Calculated properties

Task: estimate the r²SCAN+rVV10 result for cesium bismuth chloride (Cs3Bi2Cl9) (space group R-3m, no. 166).
Answer: volume 32.2 Å³/atom

Task: estimate the r²SCAN result for Lu3Zn2Ga3WO14 (space group P321, no. 150).
Answer: net magnetic moment 0.00 μB/atom

Task: estimate the GGA-PBE result for CuHgSeCl (space group Pbam, no. 55).
Answer: formation energy -0.37 eV/atom

Q: What does DD-r²SCANH with spin-orbit coupling give for lithium indium selenide (LiInSe2) (space group R-3m, no. 166)?
A: The calculated band gap is 1.93 eV.
When LiInSe2 (orthorhombic, Pna21) is measured, the band gap is 2.86 eV (direct).

Task: estimate the GGA-PBE result for lithium nickel manganese oxide (Li2NiMnO4) (space group P1, no. 1).
Answer: calculated band gap 0.51 eV

Q: What does r²SCAN with spin-orbit coupling give for HfI2Cl (space group Amm2, no. 38)?
A: The spin splitting at the valence edge in r2SCAN is 2 meV, the Rashba coefficient of the valence edge in r2SCAN is 0.20 eV Å, the share of the valence edge's spins on one axis in r2SCAN is 96 %, the overall share of the valence edge's spins on one axis in r2SCAN is 95 % and the spin splitting at the conduction edge in r2SCAN is 34 meV.

Q: What does r²SCAN give for CsAsO3 (space group C222_1, no. 20)?
A: The calculated band gap is 4.27 eV.

Task: estimate the r²SCAN+U result for RbFeCl4 (space group Cmcm).
Answer: net magnetic moment 0.00 μB/atom

Q: What does GGA-PBE give for lithium manganese oxide (Li2MnO2) (space group P-3m1, no. 164)?
A: The volume is 9.3 Å³/atom.
In the lab, it shows a volume of 9.38 Å³/atom (diffraction).

Q: What does GGA-PBE give for sodium nickel manganese oxide (NaNiMn2O6) (space group Cm, no. 8)?
A: The formation energy is -1.46 eV/atom.

Task: estimate the r²SCAN+U+rVV10 result for Rb2CoPdCl6 (space group P-3m1).
Answer: volume 24.4 Å³/atom

Task: estimate the r²SCAN+D4 result for scandium zirconium chloride (ScZr3Cl4) (space group C2/m, no. 12).
Answer: volume 22.9 Å³/atom